According to GGA-PBEsol, LaTaO<sub>4</sub> (space group Cmmm) has a density ρ of 7.279 g cm⁻³, a mean nearest-neighbor separation of 2.049 angstrom, a lattice parameter a of 7.232 angstrom, a unit-cell parameter b of 7.412 angstrom, a lattice parameter c of 3.267 angstrom and a ⟨d<sub>NN</sub>⟩ (La site, 6-fold coordination) of 2.374 angstrom.
According to GGA-PBEsol, Li3Au (space group Fm-3m) has a density ρ of 6.038 g cm⁻³.
According to r²SCAN, CaCdPF (space group P4/nmm) has a density ρ of 4.557 g cm⁻³, a mean nearest-neighbor separation of 2.526 angstrom, a lattice parameter a of 4.105 angstrom, a lattice parameter c of 8.754 angstrom and a ⟨d<sub>NN</sub>⟩ (Ca site, 4-fold coordination) of 2.373 angstrom.
At the GGA-PBEsol level, Cu2Pt (space group R32) shows a density ρ of 13.80 g cm⁻³, a mean nearest-neighbor separation of 2.618 angstrom, a lattice parameter a of 4.581 angstrom, a lattice parameter c of 12.79 angstrom and a ⟨d<sub>NN</sub>⟩ (Cu site, 12-fold coordination) of 2.634 angstrom.
At the GGA-PBEsol level, BaPbTi<sub>2</sub>O<sub>6</sub> (space group Amm2) shows a density ρ of 7.009 g cm⁻³, a mean nearest-neighbor separation of 2.037 angstrom, a lattice parameter a of 3.922 angstrom, a unit-cell parameter b of 7.863 angstrom, a lattice parameter c of 8.239 angstrom and a ⟨d<sub>NN</sub>⟩ (Pb site, 12-fold coordination) of 2.844 angstrom.
According to GGA-PBEsol, La<sub>3</sub>TlC (space group Pm-3m) has a density ρ of 7.641 g cm⁻³, a mean nearest-neighbor separation of 2.795 angstrom, a lattice parameter a of 5.162 angstrom and a ⟨d<sub>NN</sub>⟩ (Tl site, 12-fold coordination) of 3.650 angstrom.
According to GGA-PBE, Pt<sub>3</sub>Zn<sub>3</sub>AlSn (space group Amm2) has a density ρ of 12.04 g cm⁻³, a mean nearest-neighbor separation of 2.621 angstrom, a lattice parameter a of 4.224 angstrom, a unit-cell parameter b of 7.322 angstrom, a lattice parameter c of 8.268 angstrom and a ⟨d<sub>NN</sub>⟩ (Al site, 10-fold coordination) of 2.760 angstrom.
At the r²SCAN level, Ba<sub>2</sub>OsAlO<sub>6</sub> (space group Fm-3m) (remark: not the ground state) shows a density ρ of 7.877 g cm⁻³, a mean nearest-neighbor separation of 2.134 angstrom, a lattice parameter a of 7.914 angstrom and a ⟨d<sub>NN</sub>⟩ (Al site, 6-fold coordination) of 1.964 angstrom.
At the GGA-PBEsol level, wurtzite CdS (space group P6<sub>3</sub>mc) shows a density ρ of 4.832 g cm⁻³, a mean nearest-neighbor separation of 2.525 angstrom, a lattice parameter a of 4.130 angstrom, a lattice parameter c of 6.721 angstrom and a minimum distance from Cd to any other atom of 2.525 angstrom. When CdS (P63mc) is measured, the density is 4.82 g/cm³ (hexagonal, 298 K) and a = 4.135 Å (300 K).
According to PBE+D3(BJ), trigonal ordered ReS1.5Se0.5 (space group P-3m1, #164) has a density ρ of 8.746 g cm⁻³, a mean nearest-neighbor separation of 2.417 angstrom, a lattice parameter a of 3.126 angstrom, a lattice parameter c of 24.57 angstrom and a ⟨d<sub>NN</sub>⟩ (Re site, 6-fold coordination) of 2.438 angstrom.
At the r²SCAN level, Mg2Zn2S3Se (space group P1) (P1 order with 50% unlike pairs) shows a density ρ of 3.368 g cm⁻³, a mean nearest-neighbor separation of 2.379 angstrom, a lattice parameter a of 6.840 angstrom, a unit-cell parameter b of 7.900 angstrom and a lattice parameter c of 7.915 angstrom.
According to GGA-PBEsol, In<sub>2</sub>Ga<sub>3</sub>AlP<sub>6</sub> (space group Cm) has a density ρ of 4.132 g cm⁻³, a mean nearest-neighbor separation of 2.385 angstrom, a lattice parameter a of 14.64 angstrom, a unit-cell parameter b of 3.936 angstrom, a lattice parameter c of 9.447 angstrom and an interaxial angle β in the conventional cell of 105.8 deg.
At the PBE+D3(BJ) level, TaSnSe<sub>4</sub> (space group P-3m1) shows a density ρ of 7.309 g cm⁻³, a mean nearest-neighbor separation of 2.655 angstrom, a lattice parameter a of 3.646 angstrom, a lattice parameter c of 12.15 angstrom and a ⟨d<sub>NN</sub>⟩ (Ta site, 6-fold coordination) of 2.631 angstrom.
According to r²SCAN, SnIn<sub>2</sub>ZrO<sub>6</sub> (space group R32) has a density ρ of 6.615 g cm⁻³, a mean nearest-neighbor separation of 2.085 angstrom, a lattice parameter a of 5.770 angstrom, a lattice parameter c of 13.99 angstrom and a ⟨d<sub>NN</sub>⟩ (Sn site, 3-fold coordination) of 2.293 angstrom.
At the GGA-PBEsol level, ordered SnS<sub>0.25</sub>Se<sub>0.75</sub> (space group Pmmm) shows a density ρ of 6.011 g cm⁻³, a mean nearest-neighbor separation of 2.930 angstrom, a lattice parameter a of 4.170 angstrom, a unit-cell parameter b of 5.906 angstrom, a lattice parameter c of 8.343 angstrom and a ⟨d<sub>NN</sub>⟩ (Sn site, 6-fold coordination) of 2.951 angstrom.
According to GGA-PBEsol, ordered Mg<sub>0.5</sub>Zn<sub>0.5</sub>O (space group R-3m) has a density ρ of 5.303 g cm⁻³, a mean nearest-neighbor separation of 2.111 angstrom, a lattice parameter a of 3.006 angstrom, a lattice parameter c of 14.61 angstrom and a minimum distance from Zn to any other atom of 2.137 angstrom.
According to GGA-PBE, AlGa<sub>2</sub>N<sub>3</sub> (space group P3m1) has a density ρ of 5.067 g cm⁻³, a mean nearest-neighbor separation of 1.936 angstrom, a lattice parameter a of 3.188 angstrom, a lattice parameter c of 15.52 angstrom and a ⟨d<sub>NN</sub>⟩ (Al site, 4-fold coordination) of 1.924 angstrom.
At the LDA level, ordered Nb<sub>0.5</sub>Ta<sub>0.5</sub>Si (space group Pmmm) shows a density ρ of 9.014 g cm⁻³, a mean nearest-neighbor separation of 2.569 angstrom, a lattice parameter a of 3.506 angstrom, a unit-cell parameter b of 3.756 angstrom, a lattice parameter c of 4.615 angstrom and a ⟨d<sub>NN</sub>⟩ (Nb site, 12-fold coordination) of 2.814 angstrom.
According to GGA-PBEsol, HfSnSe<sub>4</sub> (space group Imma) has a density ρ of 6.600 g cm⁻³, a mean nearest-neighbor separation of 2.674 angstrom, a lattice parameter a of 7.389 angstrom, a unit-cell parameter b of 7.641 angstrom, a lattice parameter c of 10.93 angstrom and a ⟨d<sub>NN</sub>⟩ (Se site, 3-fold coordination) of 2.699 angstrom.
At the GGA-PBE level, perovskite CsCaF<sub>3</sub> (+1% biaxial strain in the (001) plane) shows a density ρ of 3.908 g cm⁻³, a mean nearest-neighbor separation of 2.488 angstrom, a smallest first-neighbour distance of fluorine of 2.280 angstrom, a d<sub>max</sub> from F to its first coordination shell of 2.315 angstrom and an out-of-plane strain ε<sub>⊥</sub> for the (001) orientation of -0.513 %.
At the GGA-PBEsol level, LiBiO<sub>3</sub> (space group R3c) (at 12 GPa) shows a density ρ of 8.347 g cm⁻³, a mean nearest-neighbor separation of 1.945 angstrom and a ⟨d<sub>NN</sub>⟩ (Bi site, 6-fold coordination) of 2.093 angstrom.
According to PBE+D3(BJ), PbSnCl<sub>6</sub> (space group R3) has a density ρ of 3.803 g cm⁻³, a mean nearest-neighbor separation of 2.524 angstrom, a lattice parameter a of 6.929 angstrom, a lattice parameter c of 16.97 angstrom and a ⟨d<sub>NN</sub>⟩ (Cl site, 2-fold coordination) of 2.695 angstrom.
At the LDA level, ordered Sn<sub>0.25</sub>Ge<sub>0.75</sub>O<sub>2</sub> (space group C2/m) shows a density ρ of 6.531 g cm⁻³, a mean nearest-neighbor separation of 1.895 angstrom, a lattice parameter a of 8.886 angstrom, a unit-cell parameter b of 5.927 angstrom, a lattice parameter c of 4.487 angstrom and an interaxial angle β in the conventional cell of 90.78 deg.
According to GGA-PBE, fcc Ca (space group Fm-3m) has a density ρ of 1.576 g cm⁻³, a mean nearest-neighbor separation of 3.909 angstrom, a lattice parameter a of 5.528 angstrom and a ⟨d<sub>NN</sub>⟩ (Ca site, 12-fold coordination) of 3.909 angstrom. Experiment gives it a density of 1550 kg/m³ (α fcc, 298 K) and a = 5.58 Å.
According to r2SCAN+D3(BJ), InB4N3As2 (space group Cm) has a density ρ of 4.188 g cm⁻³, a mean nearest-neighbor separation of 1.614 angstrom, a lattice parameter a of 8.218 angstrom, a unit-cell parameter b of 6.890 angstrom, a lattice parameter c of 5.120 angstrom and an interaxial angle β in the conventional cell of 106.8 deg.
At the rev-vdW-DF2 level, CrNiCl<sub>6</sub> (space group R3) (remark: not the ground state) shows a density ρ of 3.186 g cm⁻³, a mean nearest-neighbor separation of 2.306 angstrom, a lattice parameter a of 5.881 angstrom, a lattice parameter c of 16.89 angstrom and a ⟨d<sub>NN</sub>⟩ (Ni site, 6-fold coordination) of 2.304 angstrom.
According to GGA-PBE, Cu has a density ρ of 8.790 g cm⁻³, a mean nearest-neighbor separation of 2.570 angstrom, a lattice parameter a of 3.635 angstrom and a ⟨d<sub>NN</sub>⟩ (Cu site, 12-fold coordination) of 2.570 angstrom. In the lab, it shows a density of 8.96 g/cm³ (cubic, 298 K) and a = 3.6 Å.
According to GGA-PBEsol, ordered PdSi<sub>0.25</sub>Ge<sub>0.75</sub> (space group Pm) has a density ρ of 8.985 g cm⁻³, a mean nearest-neighbor separation of 2.469 angstrom, a lattice parameter a of 5.674 angstrom, a unit-cell parameter b of 3.540 angstrom, a lattice parameter c of 6.180 angstrom and an interaxial angle β in the conventional cell of 90.03 deg.
At the LDA level, Cd4SnS3Te2 (space group I4mm) shows a density ρ of 6.629 g cm⁻³, a mean nearest-neighbor separation of 2.679 angstrom, a lattice parameter a of 4.010 angstrom, a lattice parameter c of 28.65 angstrom and a ⟨d<sub>NN</sub>⟩ (Cd site, 6-fold coordination) of 2.848 angstrom.
At the LDA level, pyrite-type PtSb<sub>2</sub> (space group Pa-3) shows a density ρ of 11.00 g cm⁻³, a mean nearest-neighbor separation of 2.661 angstrom, a lattice parameter a of 6.421 angstrom and a ⟨d<sub>NN</sub>⟩ (Pt site, 6-fold coordination) of 2.661 angstrom. In the lab, it shows a density of 10.91 g/cm³ (geversite, from X-ray cell) and a = 6.43 Å (powder X-ray diffraction with silicon standard).
According to PBE+D3(BJ), CuInCl4 (space group C2/m) has a density ρ of 3.852 g cm⁻³, a mean nearest-neighbor separation of 2.527 angstrom, a lattice parameter a of 11.80 angstrom, a unit-cell parameter b of 3.720 angstrom, a lattice parameter c of 6.387 angstrom and an interaxial angle β in the conventional cell of 99.95 deg.
According to GGA-PBE, TiO<sub>2</sub> (space group Fd-3m) (-2.4% uniaxial strain along [001]) has a density ρ of 1.794 g cm⁻³, a mean nearest-neighbor separation of 1.818 angstrom, a smallest first-neighbour distance of oxygen of 1.818 angstrom, a d<sub>max</sub> from O to its first coordination shell of 1.818 angstrom and a mean transverse normal strain of 1.040 %. In experiments on unstrained TiO2 (tetragonal 4/mmm), the density is 4250 kg/m³, or 4.25 g/cm³ (single crystal).